Simulation summary

## C6H8As2 [P21/c, no. 14]
r2SCAN+D3(BJ) results
volume: 10.6 Å³/atom

## C (carbon) [C2/m, no. 12], -0.5% uniaxial strain along [100]
MEAM (force field) results
remark: doubtful: it relaxed to a cell whose proportions differ from the given one's by over 8%
volume: 6.0 Å³/atom
observed: unstrained C (Fd-3m): volume 5.67 Å³/atom (diffraction)

## AgBC4N4 (silver tetracyanoborate) [P-43m, no. 215], -1.6% uniaxial strain along [001]
DFT (LDA) results
calculated smallest direct gap: 4.417 eV

## BaAs3 [P21/c, no. 14], on the lattice of BaP3
DFT-r2SCAN results
hole mass (harmonic mean over directions): 0.883 m_e
median energy of the optical transitions: 3.529 eV

## Ta4Pd [Fmmm]
DFT-r2SCAN results
volume: 17.4 Å³/atom

## C4H4AlI3N2 [P-1, no. 2]
HSE06+D3(BJ) results
remark: doubtful: it includes the strain energy of another functional's geometry
formation energy: -0.33 eV/atom

## Nb3WPt8 [Immm, no. 71]
AM05 results
density of states within about 0.4 eV of the Fermi level: 0.518 states/eV per atom

## Au2Cu [Fmmm], I4/mmm order
rMS-RPBEl results
density of states within about 0.4 eV of the Fermi level: 0.287 states/eV per atom

## BaSi2 (barium silicide) [P4332, no. 212]
DFT-r2SCAN results
volume: 25.5 Å³/atom
observed: BaSi2 (P-3m1): volume 25.20 Å³/atom (diffraction)

## Rb2KAg3Sb2 [R-3m], -2% biaxial strain in the (10-10) plane
PBEsol+D3 results
calculated band gap: 1.27 eV

## TaAs (tantalum monoarsenide) [P-62m, no. 189]
rev-vdW-DF2 results
volume: 20.2 Å³/atom

## NaVN2 [Fd-3m, no. 227]
RPA@r2SCAN results
formation energy: -0.38 eV/atom